Calculated properties

PBE0 predicts that LiFePO4 (Pnma, orthorhombic) (remark: in its own antiferromagnetic order) has a net magnetic moment μ of 0.00 Bohr magnetons per atom. When it is measured, the saturation moment per atom is 0.6286 μB (orthorhombic olivine, single crystal, in a saturating field, 5 K, pulsed-field magnetization). r²SCAN+D4 predicts that BaFeSi4O10 (P4/ncc) (remark: in its own antiferromagnetic order) has a net magnetic moment μ of 0.00 Bohr magnetons per atom. MS2 predicts that orthorhombic CrAs (remark: in its own antiferromagnetic order) has a net magnetic moment μ of 0.00 Bohr magnetons per atom. Experimentally, CrAs (zincblende, F-43m) has a saturation moment per atom of 1.5 μB (film, 300 K, epitaxial on GaAs(001), field in plane, SQUID magnetometry). vdW-DF2 gives Fe2GeO4 (Fd-3m, cubic) a net magnetic moment μ of 1.14 Bohr magnetons per atom. r²SCAN+rVV10 predicts that magnetoplumbite-type SrFe12O19 has a net magnetic moment μ of 0.62 Bohr magnetons per atom. Experimentally, it has a saturation moment per atom of 0.625 μB. LAK predicts that elpasolite Cs2NaFeCl6 has a net magnetic moment μ of 0.50 Bohr magnetons per atom. rVV10 gives LaV2Al20 (Fd-3m, cubic) a net magnetic moment μ of 0.00 Bohr magnetons per atom. SCAN gives HgCr2Se4 (Fd-3m, cubic) a net magnetic moment μ of 0.86 Bohr magnetons per atom. In the lab, HgCr2Se4 (Fd-3m) shows a saturation moment per atom of 0.771 μB (spinel, 4 K). BEEF-vdW gives Ba2YCu4O8 (Cmmm) a net magnetic moment μ of 0.00 Bohr magnetons per atom. HSEsol predicts that rhombohedral TiF3 (R-3c, rhombohedral) has a net magnetic moment μ of 0.25 Bohr magnetons per atom. r²SCAN+D4 predicts that K3GdF6 (P21/c, monoclinic) has a net magnetic moment μ of 0.70 Bohr magnetons per atom. HSE06+D3 predicts that Heusler Mn2VAl (Fm-3m, cubic) has a net magnetic moment μ of 1.17 Bohr magnetons per atom. When it is measured, the saturation moment per atom is 0.455 μB (L2_1). optB88-vdW gives UAl3 (Pm-3m, cubic) (remark: in its own antiferromagnetic order) a net magnetic moment μ of 0.00 Bohr magnetons per atom. r²SCAN predicts that kagome Fe3Sn2 has a net magnetic moment μ of 1.49 Bohr magnetons per atom. Measurements on it find a net moment of 1.18 μB/atom (roughly, at 5 K). BEEF-vdW gives LiEuPSe4 (Ama2) (remark: in its own antiferromagnetic order) a net magnetic moment μ of 0.00 Bohr magnetons per atom. B3LYP predicts that Sr2YbNbO6 (P21/c) (remark: in its own antiferromagnetic order) has a net magnetic moment μ of 0.00 Bohr magnetons per atom. GGA-PBEsol gives rock-salt CoO (remark: in its own antiferromagnetic order) a net magnetic moment μ of 0.00 Bohr magnetons per atom. revPBE gives Ba2CuTeO6 (C2/m, monoclinic) (remark: it relaxed far from the starting structure; in its own antiferromagnetic order) a net magnetic moment μ of 0.00 Bohr magnetons per atom. vdW-DF-cx gives Ni2SiO4 (Fd-3m) (remark: in its own antiferromagnetic order) a net magnetic moment μ of 0.00 Bohr magnetons per atom. BLYP gives spherocobaltite (CoCO3) (remark: in its own antiferromagnetic order) a net magnetic moment μ of 0.00 Bohr magnetons per atom. PBE0 predicts that EuIrGe3 (I4mm, tetragonal) has a net magnetic moment μ of 1.39 Bohr magnetons per atom. In experiments on it, the saturation moment per atom is 1.4 μB (single crystal, in a saturating field, high-field magnetization). AM05 predicts that Heusler Co2MnSi (Fm-3m, cubic) has a net magnetic moment μ of 1.25 Bohr magnetons per atom. In the lab, it shows a saturation moment per atom of 1.25 μB (L2_1 Heusler). r²SCAN+D3 predicts that BaFeF4 (Cmc21, orthorhombic) (remark: in its own antiferromagnetic order) has a net magnetic moment μ of 0.00 Bohr magnetons per atom. revPBE+D3 predicts that GdPdBi (F-43m, cubic) (remark: in its own antiferromagnetic order) has a net magnetic moment μ of 0.00 Bohr magnetons per atom.